First-principles data

compound  space group  case  theory  remark  highest Γ-point phonon frequency [1/cm]  experiment
B2 NiAl  Pm-3m, No. 221  -  r2SCAN  without LO-TO splitting  311  -
Heusler AlFe2V  -  -4.5% [001] uniaxial strain, lateral dimensions fixed  PET-OMat-S (machine-learned potential)  without LO-TO splitting  424  -
ordered Hf0.5Zr0.5O2  Pmmn, No. 59  +2% biaxial strain parallel to (001), zero out-of-plane strain  PBEsol  without LO-TO splitting  632  -
AlCo2Ta  P4/mmm, No. 123  -  r2SCAN  without LO-TO splitting  358  -
Ba2ZrS4  I4/mmm  -1% biaxial strain in the (001) plane  LDA  without LO-TO splitting  414  -
ordered Cd0.5Zn0.5O  P3m1, No. 156  same cell size and shape as HgZnO2  MACE-MPA-0 (machine-learned potential)  without LO-TO splitting  484  -
ordered Si0.5Sn0.5  P63mc, No. 186  -  PET-OMat-S (machine-learned potential)  without LO-TO splitting  334  -
sulvanite-type copper tantalum sulfide  P-43m, No. 215  same cell size and shape as Cu3TaSe4  PBE  without LO-TO splitting  407  Cu3TaS4 (P-43m): highest zone-centre phonon 413 cm⁻¹ (nanostructure, Raman)